DFT results

[DFT (PBEsol)] F6WY (Fm-3m, no. 225): formation energy from the elements = -2.81 eV atom⁻¹
[PET-MAD-S 1.6+D3(BJ) (machine-learned potential)] Pb2Si3Sn3 (P3m1, no. 156): volume per atom = 30.4 Å³/atom
[DFT (PBEsol)] PtS (P42/mmc): volume per atom = 18.3 Å³/atom; vs measured: volume = 18.36 Å³/atom (diffraction)
[rev-vdW-DF2] Bi2S2Se (R3m): volume per atom = 27.0 Å³/atom